First-principles data

* B3 BeS, +1% uniaxial strain along [110]: rSCAN calculated direct band gap 6.098 eV
* rhombohedral HgSrO2 (space group R-3m, rhombohedral), -1.5% biaxial strain in the (0001) plane: DFT-LDA ΔE vs. the undeformed cell 2.929 meV per atom, average in-plane stress (σxx + σyy)/2 (tensile > 0) -1.701 GPa
* rock-salt KBr: r2SCAN+rVV10 V/N 35.0 Å³/atom [expt.: volume = 35.69 Å³/atom (diffraction)]
* γ-TiAl (space group P4/mmm): WC basal-plane resistivity scaling figure of merit (ρ0λ) 8.046 10⁻¹⁶ Ω m², ρ × λ parallel to the c axis 10.19 10⁻¹⁶ Ω m²
* zinc-blende Si0.5Ge0.5, -1.5% biaxial strain in the (001) plane: WC (remark: doubtful: the gap is so narrow that the bands may be inverted) hole effective mass (harmonic mean over directions) 0.149 m_0
* cubic AlCuWTi (space group F-43m, cubic): DFT-LDA ΔHf 0.09 eV/atom
* tetragonal ZnCa2N2 (space group I4/mmm, tetragonal), +1.6% biaxial strain in the (001) plane, other dimensions held: HSE06@PBE calculated direct band gap 2.035 eV [expt.: unstrained ZnCa2N2 (crystalline ZnCa2N2, I4/mmm): smallest direct gap = 1.9 eV (powder)]
* 3C-SiC (space group F-43m, cubic), +3% biaxial strain in the (110) plane, other dimensions held: GFN1-xTB (tight binding) electron band mass 0.44 m_0 [expt.: unstrained SiC (zincblende, F-43m): electron mass = 0.31 m_e]
* tetragonal Pd2CaSi2 (space group I4/mmm, tetragonal): r²SCAN V/N 17.4 Å³/atom
* rock-salt ZrN (space group Fm-3m), -3% biaxial strain in the (001) plane: GGA-PBEsol (remark: without LO-TO splitting) maximum zone-center phonon frequency (no LO-TO splitting) 588 1/cm
* tetragonal Mo3Ag (space group P4/mmm, tetragonal): PET-OMAD-S (machine-learned potential) (remark: without LO-TO splitting) maximum zone-center phonon frequency (no LO-TO splitting) 228 1/cm
* NaInSe2 (space group R-3m), -1.2% biaxial strain in the (0001) plane: SevenNet-l3i5 (machine-learned potential) ΔE vs. the undeformed cell 2.032 meV per atom, average in-plane stress (σxx + σyy)/2 (tensile > 0) -1.114 GPa
* NiAs-type CoAs: GGA-PBEsol crystallographic density Dx 8.404 g cm⁻³, average nearest-neighbor distance ⟨dNN⟩ 2.376 angstrom, a 3.513 angstrom, c-axis length 4.949 angstrom, avg. NN distance at the Co site (8 neighbors) 2.401 angstrom [expt.: CoAs (orthorhombic, Pnma): density = 8.22 g/cm³ (298 K)]
* zinc-blende BeSe, -2.25% biaxial strain in the (001) plane: AM05 electron band mass 0.34 m_0
* cubic BAs (space group F-43m, cubic), at 12 GPa: GGA-PBEsol (remark: without LO-TO splitting) maximum zone-center phonon frequency (no LO-TO splitting) 746 1/cm [expt.: BAs (zinc blende, F-43m) at ambient pressure: highest zone-centre phonon = 698 cm⁻¹ (single crystal, 294 K, Raman spectroscopy)]
* Si2GeSn (space group Fmm2), -1% uniaxial strain along [010]: GGA-PBEsol bulk elastic modulus 65 GPa